Computed values

DFT (r2SCAN) predicts that orthorhombic Mg₂MnRuN₄ (Imma, orthorhombic) has a largest local moment of 2.73 Bohr magnetons, a saturation magnetization of 0.17 T, a modulus of the electron spin polarization P(EF) of 77 % and an energetic preference for ferromagnetism over the lowest-lying alternative ordering of -18 meV per magnetic atom.
r2SCAN+U predicts that orthorhombic Ca₃MoO₅ (Cmcm, orthorhombic) has a largest local moment of 0.88 Bohr magnetons, a saturation magnetization of 0.00 T and an energetic preference for ferromagnetism over the lowest-lying alternative ordering of -79 meV per magnetic atom.
DFT-PBEsol predicts that tetragonal LuCr₂Ga₄ (I4/mmm, tetragonal) (remark: the magnetic order is undecided) has a largest local moment of 0.19 Bohr magnetons, a saturation magnetization of 0.04 T, a modulus of the electron spin polarization P(EF) of 2 % and an energetic preference for ferromagnetism over the lowest-lying alternative ordering of 1 meV per magnetic atom.
DFT (r2SCAN) predicts that trigonal V₂Cr₃Si (P3̄m1, trigonal) has a largest local moment of 2.22 Bohr magnetons, a saturation magnetization of 0.60 T and a modulus of the electron spin polarization P(EF) of 49 %.
DFT-PBEsol gives cubic RbRh₂F₆ (Fd3̄m, cubic) a largest local moment of 0.35 Bohr magnetons, a saturation magnetization of 0.08 T, a modulus of the electron spin polarization P(EF) of 99 % and an energetic preference for ferromagnetism over the lowest-lying alternative ordering of 12 meV per magnetic atom.
r2SCAN+rVV10 predicts that rhombohedral Nb₄Mn₄Fe₉Os₃Ge₄ (R3, rhombohedral) has a largest local moment of 3.72 Bohr magnetons, a saturation magnetization of 1.14 T, a modulus of the electron spin polarization P(EF) of 25 % and an energetic preference for ferromagnetism over the lowest-lying alternative ordering of 50 meV per magnetic atom.
r2SCAN+U predicts that orthorhombic MgFeSiO₄ (Pnma, orthorhombic) has a largest local moment of 3.46 Bohr magnetons, a saturation magnetization of 0.00 T and an energetic preference for ferromagnetism over the lowest-lying alternative ordering of -13 meV per magnetic atom.
DFT (r2SCAN) predicts that NbVAs2 (P21/m) has a largest local moment of 1.62 Bohr magnetons, a saturation magnetization of 0.00 T, a modulus of the electron spin polarization P(EF) of 0.00 % and an energetic preference for ferromagnetism over the lowest-lying alternative ordering of -137 meV per magnetic atom.
DFT (r2SCAN) predicts that monoclinic Nb₂FeCo (P2, monoclinic) (remark: the magnetic order is undecided) has a largest local moment of 3.08 Bohr magnetons, a saturation magnetization of 0.92 T, a modulus of the electron spin polarization P(EF) of 2 % and an energetic preference for ferromagnetism over the lowest-lying alternative ordering of 0.0 meV per magnetic atom.
r2SCAN+U gives monoclinic NiGaO₃ (P2₁/m, monoclinic) (remark: the magnetic order is undecided) a largest local moment of 1.66 Bohr magnetons, a saturation magnetization of 0.00 T and an energetic preference for ferromagnetism over the lowest-lying alternative ordering of -103 meV per magnetic atom.
r2SCAN+rVV10 gives tetragonal LaBiRuO₅ (P4/nmm, tetragonal) a largest local moment of 0.84 Bohr magnetons, a saturation magnetization of 0.00 T and an energetic preference for ferromagnetism over the lowest-lying alternative ordering of -20 meV per magnetic atom.
r2SCAN+rVV10 gives Ru2InSb5 (P4/mmm) (remark: the magnetic order is undecided) a largest local moment of 0.72 Bohr magnetons, a saturation magnetization of 0.00 T, a modulus of the electron spin polarization P(EF) of 0.00 % and an energetic preference for ferromagnetism over the lowest-lying alternative ordering of -3 meV per magnetic atom.
r2SCAN+U predicts that rhombohedral MgNiFeRuO₆ (R3, rhombohedral) has a largest local moment of 3.83 Bohr magnetons, a saturation magnetization of 0.00 T and an energetic preference for ferromagnetism over the lowest-lying alternative ordering of -138.8 meV per magnetic atom.
DFT (r2SCAN) gives BaCrNb4O8 (P4/m) a largest local moment of 1.49 Bohr magnetons, a saturation magnetization of 0.00 T, a modulus of the electron spin polarization P(EF) of 0.00 % and an energetic preference for ferromagnetism over the lowest-lying alternative ordering of -14 meV per magnetic atom.
r2SCAN+U gives orthorhombic Li₂CoO₂ (Ibca, orthorhombic) a largest local moment of 2.40 Bohr magnetons, a saturation magnetization of 0.00 T and an energetic preference for ferromagnetism over the lowest-lying alternative ordering of -71 meV per magnetic atom.
r2SCAN+U predicts that FeScTiO5 (P21/c) has a largest local moment of 3.91 Bohr magnetons, a saturation magnetization of 0.00 T and an energetic preference for ferromagnetism over the lowest-lying alternative ordering of -119.2 meV per magnetic atom.
DFT (r2SCAN) gives rhombohedral CaMnHf₂Se₆ (R3̄m, rhombohedral) (remark: the magnetic order is undecided) a largest local moment of 3.53 Bohr magnetons, a saturation magnetization of 0.00 T, a modulus of the electron spin polarization P(EF) of 0.00 % and an energetic preference for ferromagnetism over the lowest-lying alternative ordering of -1 meV per magnetic atom.
r2SCAN+U predicts that monoclinic ZnFeVO₅ (C2/c, monoclinic) has a largest local moment of 3.96 Bohr magnetons, a saturation magnetization of 0.00 T and an energetic preference for ferromagnetism over the lowest-lying alternative ordering of -94 meV per magnetic atom.
DFT (r2SCAN) gives trigonal SrOs₂O₆ (P3̄1m, trigonal) a largest local moment of 1.19 Bohr magnetons, a saturation magnetization of 0.00 T and an energetic preference for ferromagnetism over the lowest-lying alternative ordering of -249 meV per magnetic atom.
DFT (r2SCAN) gives tetragonal Ti₂RuO₆ (I4₁/amd, tetragonal) a largest local moment of 1.08 Bohr magnetons, a saturation magnetization of 0.00 T and a modulus of the electron spin polarization P(EF) of 0.00 %.
DFT (r2SCAN) gives tetragonal NbV₂O₃ (P4/mmm, tetragonal) a largest local moment of 1.11 Bohr magnetons, a saturation magnetization of 0.00 T, a modulus of the electron spin polarization P(EF) of 0.00 % and an energetic preference for ferromagnetism over the lowest-lying alternative ordering of -44 meV per magnetic atom.
DFT (r2SCAN) gives Ca3O2 (P-3) (remark: the magnetic order is undecided) a largest local moment of 0.07 Bohr magnetons, a saturation magnetization of 0.02 T and a modulus of the electron spin polarization P(EF) of 10 %.
DFT (r2SCAN) predicts that CuFeO(AsO4) (Pnnm) has a largest local moment of 3.61 Bohr magnetons, a saturation magnetization of 0.00 T and an energetic preference for ferromagnetism over the lowest-lying alternative ordering of -141 meV per magnetic atom.
r2SCAN+rVV10 gives monoclinic NbRuWTe₆ (Cm, monoclinic) a largest local moment of 0.41 Bohr magnetons, a saturation magnetization of 0.00 T and an energetic preference for ferromagnetism over the lowest-lying alternative ordering of -33 meV per magnetic atom.
r2SCAN+U gives orthorhombic Sr₂Ni₂O₅ (Pbam, orthorhombic) a largest local moment of 1.18 Bohr magnetons, a saturation magnetization of 0.21 T, a modulus of the electron spin polarization P(EF) of 99 % and an energetic preference for ferromagnetism over the lowest-lying alternative ordering of 40 meV per magnetic atom.
r2SCAN+rVV10 gives monoclinic BiRuF₇ (C2/m, monoclinic) (remark: the magnetic order is undecided) a largest local moment of 1.06 Bohr magnetons, a saturation magnetization of 0.00 T and an energetic preference for ferromagnetism over the lowest-lying alternative ordering of -1 meV per magnetic atom.
r2SCAN+U predicts that CuCl2 (I41/a) has a largest local moment of 0.59 Bohr magnetons, a saturation magnetization of 0.18 T and an energetic preference for ferromagnetism over the lowest-lying alternative ordering of 3 meV per magnetic atom. Experiment gives CuCl2 (C2/m) an ordered moment of 0.5 μB (for Cu, at 2 K, by neutron diffraction, on a powder).
r2SCAN+rVV10 gives Nb2OTe2 (I4/mmm) a largest local moment of 0.37 Bohr magnetons, a saturation magnetization of 0.00 T, a modulus of the electron spin polarization P(EF) of 0.00 % and an energetic preference for ferromagnetism over the lowest-lying alternative ordering of -9 meV per magnetic atom.
DFT (r2SCAN) predicts that tetragonal CrNiSi₂ (P4/mmm, tetragonal) (remark: the magnetic order is undecided) has a largest local moment of 1.84 Bohr magnetons, a saturation magnetization of 0.44 T, a modulus of the electron spin polarization P(EF) of 6 % and an energetic preference for ferromagnetism over the lowest-lying alternative ordering of 1 meV per magnetic atom.
DFT (r2SCAN) gives NaCaNi2Ti8N12 (C2/m) (remark: the magnetic order is undecided) a largest local moment of 0.71 Bohr magnetons, a saturation magnetization of 0.07 T, a modulus of the electron spin polarization P(EF) of 47 % and an energetic preference for ferromagnetism over the lowest-lying alternative ordering of 0.0 meV per magnetic atom.
r2SCAN+U predicts that InMoO3 (P-1) has a largest local moment of 1.69 Bohr magnetons and a saturation magnetization of 0.00 T.
DFT (r2SCAN) gives orthorhombic Ta₃V (Immm, orthorhombic) a largest local moment of 1.32 Bohr magnetons, a saturation magnetization of 0.00 T, a modulus of the electron spin polarization P(EF) of 0.00 % and an energetic preference for ferromagnetism over the lowest-lying alternative ordering of -25 meV per magnetic atom.